First-principles data

Task: estimate the vdW-DF-cx result for HTT La₂NiO₄ (shear strain of +3.6% between the [100] and [001] directions) (remark: not the ground state).
Answer: magnetization M 0.12 μB/atom

Task: estimate the r2SCAN result for BaPbGa₄O₈ (Pm) (at the lattice parameters of BaPbAl₄O₈).
Answer: electron effective mass m* 0.47 m_0

Q: What does CHGNet 0.3.0+D3(BJ) (machine-learned potential) give for C22H18O2 (P-1) (at 2 GPa) (remark: doubtful: it relaxed to a cell whose proportions differ from the given one's by over 8%)?
A: The cell volume per atom is 7.7 Å3/atom.
Experimentally, C22H18O2 (P-1) at ambient pressure has a volume of 9.35 Å³/atom (100 K, diffraction).

Q: What does HSE06+D3 give for Y₂H₂FBr₃ (P3m1) (at the lattice parameters of Sc₂H₂FBr₃)?
A: The calculated E_g is 4.42 eV.

Q: What does PBEsol+SOC give for CaMgNi₄ (F4̄3m)?
A: The density of states within about 0.2 eV of the Fermi energy is 1.077 states/eV per atom.

Q: What does AM05 give for La3Rh4Ge4 (Immm)?
A: The density of states within about 0.4 eV of the Fermi energy is 0.579 states/eV per atom.

Q: What does PBEsol give for Zr₄NiGa (P4/mcc) (at 3 gigapascals)?
A: The cell volume per atom is 18.3 Å3/atom.

Q: What does PBEsol give for Sn3Se4 (C2/m) (at 4.5 GPa)?
A: The density of states within about 0.2 eV of the Fermi energy is 0.339 states/eV per atom.

Q: What does HSEsol+SOC give for CaHfPb₂O₆ (F4̄3m)?
A: The strong-absorption edge at α = 10 × 10⁴ cm⁻¹ is 4.728 eV, the reflectance (589 nm) is 14.76 %, the RI at 589 nm is 2.248, the k (589 nm) is 0.000, the RI at 193 nm is 2.055 and the k (193 nm) is 1.164.

Task: estimate the r2SCAN result for Cu3Pb (Pmmn).
Answer: formation energy 0.17 eV/atom

Q: What does r2SCAN give for Sc₂OS₂ (P4/nmm) ((001) in-plane biaxial strain of +1.2%)?
A: The cell length a is 3.674 Å, the c lattice constant is 13.00 Å, the crystal density is 3.218 g/cm3, the average nearest-neighbor distance is 2.301 Å, the smallest first-neighbour distance of sulfur is 2.343 Å and the first-shell S bond distance (max.) is 2.798 Å.

Task: estimate the r2SCAN result for Ta₅Mn₃ (P4/mmm).
Answer: density of states within about 0.2 eV of the Fermi energy 0.311 states/eV per atom

Task: estimate the PBEsol result for alpha-zinc phosphide (uniaxial strain ε = +1.2% along [001]) (remark: doubtful: the gap is so narrow that the bands may be inverted).
Answer: electron effective mass m* 0.15 m_0

Task: estimate the PBEsol result for Cs₂AgBr₇ (I4/mmm).
Answer: formation energy -1.00 eV/atom

Q: What does PBEsol+DMFT give for MoPtSe3Te (Cm) (at 1.5 GPa)?
A: The largest local d moment surviving at long times in the paramagnet is 0.331 μ_B, the largest instantaneous d-shell magnetic moment is 1.831 μ_B and the quasiparticle mass renormalization is 1.151.

Task: estimate the HSE06@PBE result for GeSiO4 (P-421m) (+1.6% biaxial strain in the (001) plane, other dimensions held).
Answer: calculated E_g 4.73 eV

Task: estimate the PBEsol result for SiSn (I-4) (+1.6% biaxial strain in the (001) plane, other dimensions held).
Answer: electron effective mass m* 0.12 m_0

Task: estimate the r2SCAN result for ScHfP (P4/nmm).
Answer: elastic stiffness coefficient c33 237.1 GPa, elastic stiffness coefficient c44 70.68 GPa, isotropic Poisson ratio (VRH) 0.270, polycrystalline P-wave velocity 5.195 km/s, shear sound speed (polycrystalline) 2.916 km/s and Debye temperature from elastic wave velocities 364.2 K

Q: What does rMS-RPBEl give for Ti₂Fe₃Al (P4/mmm) (uniaxial strain ε = +3% along [001])?
A: The cell volume per atom is 12.7 Å3/atom.

Task: estimate the PBEsol result for Sr2NiI (P21/m).
Answer: cell volume per atom 31.6 Å3/atom

Q: What does HSE12 give for ZrSn₂PtSe₈ (P2/m) (at 2 gigapascals)?
A: The calculated E_g is 0.89 eV.

Task: estimate the HSE06 result for BaZrPd2Sb2 (P-3m1) (+1.5% biaxial strain in the (0001) plane).
Answer: calculated E_g 0.00 eV

Task: estimate the PBEsol result for Ga₄Al₂AsSb₅ (C2).
Answer: formation energy -0.16 eV/atom

Task: estimate the LC-ωPBE result for MgZn₂SeTe₂ (P3m1).
Answer: calculated E_g 6.13 eV

Task: estimate the r2SCAN result for MgNiN (P4/mmm).
Answer: lowest optical-branch frequency at the BZ center (negative for an imaginary mode) 212.9 cm⁻¹

Q: What does HSE06 give for VO2 (Pbcn)?
A: The magnetization M is 0.33 μB/atom.

Task: estimate the HSE06 result for LaAu₂O₄ (I4₁/a).
Answer: calculated E_g 0.00 eV

Q: What does rev-vdW-DF2 give for NS₂ (P4₂nm) (at 2 gigapascals)?
A: The cell volume per atom is 17.5 Å3/atom.

Q: What does PBEsol give for Ir₇Hg (Fm3̄m)?
A: The cell volume per atom is 14.7 Å3/atom.

Q: What does r2SCAN give for BaCa₃Pt₆Cu₂ (R3m)?
A: The cell length a is 5.537 Å, the c lattice constant is 25.41 Å, the crystal density is 11.48 g/cm3 and the average nearest-neighbor distance is 2.772 Å.

Q: What does PBEsol give for PdAuAl₂ (P3̄m1) (at the lattice parameters of PdAuIn₂)?
A: The elastic stiffness coefficient c13 is 19.63 GPa, the elastic stiffness coefficient c33 is 167.9 GPa, the elastic stiffness coefficient c44 is 9.88 GPa and the isotropic Poisson ratio (VRH) is 0.322.

Task: estimate the PBEsol result for LaCrC₂ (Amm2) (parallel spin configuration).
Answer: calculated E_g 0.00 eV